Computed values

Formula; Space group; System; expt.; Functional; Remark; Highest Γ-point phonon frequency [1/cm]
RhPtNiAl3; P4mm; -; -; SevenNet-l3i5 (machine-learned potential); without LO-TO splitting; 358
LuTl3; Pm-3m; -; -; PET-OMAD-S (machine-learned potential); without LO-TO splitting; 99
potassium iodide; Fm-3m; -; KI (Fm-3m): highest zone-centre phonon = 101 cm⁻¹ (film, far-infrared transmission); LDA; without LO-TO splitting; 116
antifluorite diberyllium carbide; -; at 10 GPa; -; PBEsol; without LO-TO splitting; 750
TaMo5Pt2; P-4m2; -; -; PET-OMat-S (machine-learned potential); without LO-TO splitting; 268
WMoB; P3m1; -; -; PET-OMat-S (machine-learned potential); without LO-TO splitting; 680
vacancy-ordered double perovskite rubidium hexabromopalladate(IV); -; -; -; PBEsol; without LO-TO splitting; 260
TiAgAl2; P4/mmm; -; -; PW91; without LO-TO splitting; 325
Sr2AsI; R-3m; -; -; PBEsol; without LO-TO splitting; 152
AlB2-type molybdenum diboride; -; -; -; PET-MAD-S 1.6 (machine-learned potential); without LO-TO splitting; 843
CrB-type CaSi; Cmcm; +1.6% biaxial strain in the (001) plane, other dimensions held; CaSi (Cmcm): highest zone-centre phonon = 355.9 cm⁻¹ (film, micro-Raman at room temperature); PBEsol; without LO-TO splitting; 376
YScN2; P-4m2; -; -; PBEsol; without LO-TO splitting; 578
gray tin (elemental tin); -; -1% uniaxial strain along [111]; Sn (diamond cubic (alpha-Sn), Fd-3m): highest zone-centre phonon = 198 cm⁻¹ (film, 300 K, Raman spectroscopy); GFN1-xTB (tight binding); without LO-TO splitting; 216
TlScSe2; I4/mcm; -; -; PBEsol; without LO-TO splitting; 318
MgZnSSe; P3m1; at 1.5 GPa; -; PBEsol; without LO-TO splitting; 360
TaNbRu2; P4/mmm; -; -; r2SCAN; without LO-TO splitting; 210